## SnAsPS (#31)
r2SCAN+rVV10 results
ρ: 4.63 g/cm³
decomposition energy (negative if stable): 48 meV per atom
cohesion energy: 3.50 eV atom⁻¹

## PbClF (P31m)
hybrid DFT (HSE06) results
calculated VBM–CBM gap: 4.20 eV
experimental value: PbClF (P4/nmm): band gap 5.2 eV (single crystal, reflection spectroscopy)

## Sr3P14 (#14)
r2SCAN+rVV10 results
calculated E_P at the smallest direct gap: 0.34 eV

## CsSbO2 (#15)
a calculation of effective masses (r2SCAN on HSE06's structure, without spin-orbit coupling) results
minimum eigenvalue of the hole effective-mass tensor: 1.20 mₑ
highest hole effective mass in any crystal direction: 18.02 mₑ
splitting between the top two valence bands at the VBM: 1.43 eV
minimum CB to CB+1 separation ΔE_min around the CBM: 0.78 eV
smallest energy separation to the next band among states near the valence band maximum: 1.05 eV
abs(E_c↑ − E_c↓): 0.00 eV

## LiMoZn6 (#225)
PBEsol, quasi-harmonic to first order results
orientationally averaged linear TEC α at T = 300 K (GGA-PBEsol): 13.7 ppm/K
average α_L (PBEsol, 300–1000 K): 14.4 ppm/K
mode-averaged Grüneisen parameter at 300 K calculated with the PBEsol functional: 1.65
PBEsol temperature derivative of pressure at constant volume at 300 K: 4.60 MPa/K

## CdIn2Te3 (#156)
r2SCAN+rVV10 results
average volume per atom: 35.2 Å3/atom

## Li7Cr2O6F3 (P-1)
r2SCAN+U results
formation energy: -2.55 eV atom⁻¹

## Ba3Pb2Cl10 (#62)
r2SCAN+rVV10 results
net spin moment: 0.00 μ_B/atom

## Mg2Pd (#189)
DFT (r2SCAN) results
calculated VBM–CBM gap: 0.00 eV

## Mg3IrAl5 (#189)
DFT (r2SCAN) results
calculated VBM–CBM gap: 0.00 eV

## fluorite-type CoSi2 (Fm-3m)
DFT (PBEsol) results
ω_log: 26.3 meV
clean-limit London penetration depth: 36 nm
ξ_clean: 2398 nm
λ_ep⟨(ħω)²⟩: 407 meV²

## CsHf(OH)5 (#8)
DFT (r2SCAN) results
ρ: 4.85 g/cm³
decomposition energy (negative if stable): 42 meV per atom
cohesion energy: 4.57 eV atom⁻¹

## Y3Ag2Hg3 (#189)
r2SCAN+rVV10 results
average volume per atom: 23.5 Å3/atom

## Th2AsO3 (I4/mmm)
DFT (r2SCAN) results
net spin moment: 0.00 μ_B/atom

## SnTe (#63)
r2SCAN with spin-orbit coupling results
E_inv (r2SCAN, negative for inverted bands): 1.27 eV

## Cs2Na3(CN2)2(N3) (#69)
DFT (r2SCAN) results
average volume per atom: 18.5 Å3/atom

## Ra2Pd2Hg (#71)
DFT (r2SCAN) results
formation energy: -0.48 eV atom⁻¹

## BN (#194)
r2SCAN+D4 results
average volume per atom: 9.6 Å3/atom
experimental value: volume 9.04 Å³/atom (diffraction)

## K3SbS3 (R3m)
DFT (r2SCAN) results
ρ: 2.60 g/cm³
decomposition energy (negative if stable): 65 meV per atom
cohesion energy: 3.10 eV atom⁻¹

## Ti2Sn (#194)
DFT (PBEsol) results
net spin moment: 0.00 μ_B/atom

## Bi2O2ICl (#99)
hybrid DFT (HSE06) results
calculated VBM–CBM gap: 2.32 eV
experimental value: Bi2O2ICl (alloy, P4/nmm): band gap 1.86 eV (optical absorption edge)

## LiAl(SO4)2 (C2/m)
DFT (r2SCAN) results
decomposition energy (negative if stable): 18 meV per atom

## K4PN3 (#146)
hybrid DFT (HSE06) results
calculated minimum direct band gap: 2.13 eV

## Th2Zr3Si4 (P21/c)
DFT (r2SCAN) results
spin polarization P of the electric current (P < 0 for minority spin): 0.0 %
minimum plasma energy ħω_p over all directions: 1.82 eV
free-carrier plasma frequency along the direction where it is highest: 2.36 eV
resistivity scaling figure of merit ρ_0 × λ: 27.4 10⁻¹⁶ Ω m²
resistivity–mean free path product along the most favorable axis: 23.1 10⁻¹⁶ Ω m²
ρλ along the worst axis: 36.9 10⁻¹⁶ Ω m²

## Nb3GaB4 (#187)
DFT (PBEsol) results
ω_log: 32.5 meV
clean-limit London penetration depth: 42 nm
ξ_clean: 2268 nm
λ_ep⟨(ħω)²⟩: 819 meV²

## MgHf (#129)
phonons alone in PBEsol, at 300 K results
electron λ_mfp(300 K): 13.2 nm

## thortveitite-type Y2Si2O7
DFT (r2SCAN) results
net spin moment: 0.00 μ_B/atom

## BaRhSi (#62)
DFT (r2SCAN) results
ρ: 5.39 g/cm³
decomposition energy (negative if stable): 172 meV per atom
cohesion energy: 4.73 eV atom⁻¹
DOS at E_F: 0.65 per eV per atom

## FeCoAlSi (F-43m)
DFT (r2SCAN) results
CIE 1976 a,b chroma: 5
CIE 1976 lightness (L*): 75
color coordinate a*: -1
CIELAB b*: 5
lowest plasma energy ħω_p over all polarisations: 3.08 eV
flat-surface solar absorptance: 51 %

## Li2Pt2B (P4/mbm)
DFT (r2SCAN) results
flat-surface solar absorptance: 55 %
Q_LSP (−ε′/ε″) at 633 nm: 0.00
reflectivity R(λ = 633 nm): 26 %
visible light transmittance of a film 10 nm thick: 52 %

## TiH3 (#225)
DFT (r2SCAN) results
net spin moment: 0.14 μ_B/atom

## Ba2TaO3N (#71)
hybrid DFT (HSE06) results
formation energy: -2.52 eV atom⁻¹